{"compound": "LaFCl2", "space_group": "R3m", "system": "+1% uniaxial strain along [1-100]", "method": "HSE06+D3", "unit-cell parameter a [angstrom]": 4.186, "c lattice constant [angstrom]": 19.58, "ρ_calc [g/cm^3]": 3.865, "⟨d_NN⟩ [angstrom]": 2.688, "minimum first-shell coordination distance d_min of Cl [angstrom]": 2.972, "largest Cl–ligand distance in the first coordination shell [angstrom]": 3.012}
{"compound": "Al5LiIr6", "space_group": "Cmmm", "system": "+1.5% uniaxial strain along [001]", "method": "DFT-r2SCAN", "unit-cell parameter a [angstrom]": 4.188, "b [angstrom]": 12.56, "c lattice constant [angstrom]": 6.057, "ρ_calc [g/cm^3]": 13.51, "⟨d_NN⟩ [angstrom]": 2.565, "minimum first-shell coordination distance d_min of Li [angstrom]": 2.590}
{"compound": "Bi3SbO2S4", "space_group": "Cm", "system": "at 3 GPa", "method": "DFT-r2SCAN", "unit-cell parameter a [angstrom]": 10.76, "b [angstrom]": 3.908, "c lattice constant [angstrom]": 10.63, "ρ_calc [g/cm^3]": 7.042, "⟨d_NN⟩ [angstrom]": 2.404, "minimum first-shell coordination distance d_min of O [angstrom]": 2.182}
{"compound": "NbTi5C2", "space_group": "Pm", "method": "DFT-PBEsol", "unit-cell parameter a [angstrom]": 3.058, "b [angstrom]": 4.192, "c lattice constant [angstrom]": 8.960, "ρ_calc [g/cm^3]": 5.166, "⟨d_NN⟩ [angstrom]": 2.079, "conventional unit cell angle β [deg]": 94.45}
{"compound": "Ga7N2P5", "space_group": "I-4m2", "method": "DFT-r2SCAN", "unit-cell parameter a [angstrom]": 3.682, "c lattice constant [angstrom]": 35.92, "ρ_calc [g/cm^3]": 4.575, "⟨d_NN⟩ [angstrom]": 2.216, "minimum first-shell coordination distance d_min of N [angstrom]": 2.084, "largest N–ligand distance in the first coordination shell [angstrom]": 2.084}
{"compound": "C6H12O2", "space_group": "P-1", "method": "HSE06+D3", "unit-cell parameter a [angstrom]": 4.624, "b [angstrom]": 7.589, "c lattice constant [angstrom]": 9.927, "ρ_calc [g/cm^3]": 1.149, "⟨d_NN⟩ [angstrom]": 1.116, "lab value": "a = 4.727, b = 7.696, c = 10.139 Å (single crystal, 150 K, single-crystal X-ray diffraction, on the paper's own axes)"}
{"compound": "SnAu2BaSeS3", "space_group": "P1", "method": "DFT-PBEsol", "unit-cell parameter a [angstrom]": 6.471, "b [angstrom]": 6.510, "c lattice constant [angstrom]": 6.512, "ρ_calc [g/cm^3]": 6.561, "⟨d_NN⟩ [angstrom]": 2.465}
{"compound": "Ga2Mo", "space_group": "P6_222", "method": "DFT-r2SCAN", "unit-cell parameter a [angstrom]": 5.303, "c lattice constant [angstrom]": 13.21, "ρ_calc [g/cm^3]": 7.289, "⟨d_NN⟩ [angstrom]": 2.656, "minimum first-shell coordination distance d_min of Ga [angstrom]": 2.645, "largest Ga–ligand distance in the first coordination shell [angstrom]": 3.129}
{"compound": "Ga4InAs3Sb2", "space_group": "Imm2", "method": "DFT-r2SCAN", "unit-cell parameter a [angstrom]": 4.195, "b [angstrom]": 4.210, "c lattice constant [angstrom]": 29.77, "ρ_calc [g/cm^3]": 5.445, "⟨d_NN⟩ [angstrom]": 2.538}
{"compound": "B8P6SbAs", "space_group": "Amm2", "method": "DFT-HSE06", "unit-cell parameter a [angstrom]": 6.559, "b [angstrom]": 6.558, "c lattice constant [angstrom]": 9.263, "ρ_calc [g/cm^3]": 3.909, "⟨d_NN⟩ [angstrom]": 1.974, "minimum first-shell coordination distance d_min of Sb [angstrom]": 2.180}
{"compound": "UCsO3Br", "space_group": "P2_1/m", "system": "+2% uniaxial strain along [010]", "method": "DFT-r2SCAN", "unit-cell parameter a [angstrom]": 7.751, "b [angstrom]": 4.270, "c lattice constant [angstrom]": 9.252, "ρ_calc [g/cm^3]": 5.607, "⟨d_NN⟩ [angstrom]": 2.293, "minimum first-shell coordination distance d_min of Br [angstrom]": 3.082}
{"compound": "RbCuInF6", "space_group": "P312", "method": "DFT-r2SCAN", "unit-cell parameter a [angstrom]": 5.503, "c lattice constant [angstrom]": 6.028, "ρ_calc [g/cm^3]": 3.969, "⟨d_NN⟩ [angstrom]": 2.124}
{"compound": "delta-AuSn", "space_group": "P63/mmc", "system": "-1% biaxial strain in the (0001) plane", "method": "DFT-r2SCAN", "unit-cell parameter a [angstrom]": 4.317, "c lattice constant [angstrom]": 5.627, "ρ_calc [g/cm^3]": 11.54, "⟨d_NN⟩ [angstrom]": 2.838, "minimum first-shell coordination distance d_min of Au [angstrom]": 2.813, "largest Au–ligand distance in the first coordination shell [angstrom]": 2.862, "lab value": "unstrained AuSn (δ, NiAs type, P63/mmc): density = 11.74 g/cm³; unstrained AuSn (δ, P63/mmc): a = 4.323, c = 5.517 Å"}
{"compound": "Cu3AgMo2Ti2", "space_group": "P4mm", "method": "DFT-r2SCAN", "unit-cell parameter a [angstrom]": 3.193, "c lattice constant [angstrom]": 11.48, "ρ_calc [g/cm^3]": 8.321, "⟨d_NN⟩ [angstrom]": 2.639}
{"compound": "Cd2Pb3S5", "space_group": "R3m", "method": "r2SCAN+rVV10", "unit-cell parameter a [angstrom]": 4.141, "c lattice constant [angstrom]": 53.44, "ρ_calc [g/cm^3]": 6.320, "⟨d_NN⟩ [angstrom]": 2.638}
{"compound": "ZnAg4Sc5", "space_group": "P4/mmm", "method": "DFT-r2SCAN", "unit-cell parameter a [angstrom]": 3.380, "c lattice constant [angstrom]": 17.18, "ρ_calc [g/cm^3]": 6.105, "⟨d_NN⟩ [angstrom]": 2.934}